At the HSE06@PBE level, hexagonal La2O3 ((0001) plane strained biaxially by +2.25%, remaining dimensions unchanged) shows a computed smallest direct gap of 5.866 eV. In experiments on La2O3 (C-form, Ia-3), the optical gap is 5.6 eV (film, onset of strong absorption, UV absorption edge).
At the PBE0 level, Be3MgO4 (space group I-42m) (ε_biax = -1% in the (100) plane) shows a computed smallest direct gap of 8.518 eV.
According to LDA (VWN), cubic perovskite YAlO3 (space group Pm-3m) (at 5 GPa) has a computed smallest direct gap of 3.406 eV.
According to GW (G0W0 from PBE), Mg2SSe (space group P3m1) has a computed smallest direct gap of 4.432 eV.
At the r2SCAN+rVV10 level, NbPO5 (space group P4/nmm) (+4.5% shear strain between [001] and [100]) shows a computed smallest direct gap of 3.929 eV.
At the HSE06@PBE level, ZnO (space group F-43m) shows a computed smallest direct gap of 2.403 eV. In the lab, it shows a band gap of 3.27 eV (zinc blende).
According to HSE06, SnSi3 (space group P3m1) has a computed smallest direct gap of 0.695 eV.
According to PBE+D3(BJ), In4GaAlP6 (space group Cm) ([001]–[010] shear strain: +1.12%) has a computed smallest direct gap of 1.006 eV.
According to HSE06@PBE, B4SbAs3 (space group P-43m) has a computed smallest direct gap of 1.777 eV.
At the r²SCAN level, ZrO2 (space group P42/nmc) (+2.4% biaxial strain in the (001) plane, other dimensions held) shows a computed smallest direct gap of 4.340 eV. In experiments on ZrO2 (tetragonal, P42/nmc), the smallest direct gap is 5.87 eV (film, nanostructure, 5 nm layers in Al2O3 nanolaminate, Al2O3 absorption subtracted, optical transmission and reflection).
At the GW (G0W0 from PBE) level, cubic LaAlO3 (space group Pm-3m) ([111] axis strained uniaxially by +3%) shows a computed smallest direct gap of 4.816 eV. Experimentally, unstrained LaAlO3 (R-3c) has a band gap of 5.6 eV (single crystal, optical measurement).
According to PBE, SrAl2HfO6 (space group P4/mmm) (at 15 GPa) has a computed smallest direct gap of 2.916 eV.
According to HSE06, Sn2GeSi (space group P-4m2) (at 6 GPa) has a computed smallest direct gap of 0.934 eV.
At the r2SCANh level, LuSc3Ga2Al2O12 (space group R3) (-1.2% uniaxial strain along [0001]) shows a computed smallest direct gap of 5.980 eV.
At the GLLB-SC level, alpha-Si3N4 (space group P31c) ([0001] axis strained uniaxially by -1.5%) shows a computed smallest direct gap of 7.436 eV. When unstrained Si3N4 (P31c) is measured, the optical gap is 5.6 eV (powder, diffuse reflectance edge).
According to PBE0, K2CuAs (space group Cmcm) (ε_biax = -2.25% in the (001) plane) has a computed smallest direct gap of 2.619 eV.
According to GFN1-xTB (tight binding), AlB5P6 (space group P-62m) (at 6 GPa) has a computed smallest direct gap of 0.393 eV.
At the HSE06@PBE level, ZrWO5 (space group Pm) shows a computed smallest direct gap of 2.527 eV.
At the PBEsol level, Li2FeO3 (space group Cmc2_1) (ε_biax = +2% in the (100) plane) shows a computed smallest direct gap of 0.368 eV.
According to PBE, marcasite FeS2 (space group Pnnm) (+3% biaxial strain in the (001) plane) has a computed smallest direct gap of 0.860 eV.
According to r2SCANh, HfTiO4 (space group P2_1/c) ([100] axis strained uniaxially by -1%) has a computed smallest direct gap of 3.473 eV.
At the HSE06@PBE level, Li2PCl5 (space group I4/m) shows a computed smallest direct gap of 0.998 eV.
At the HSE06@PBE level, Cd4HgS2Te3 (space group Cm) (ε_biax = +1% in the (100) plane) shows a computed smallest direct gap of 0.767 eV.
According to rSCAN, Ga2AlSb3 (space group Imm2) has a computed smallest direct gap of 0.588 eV.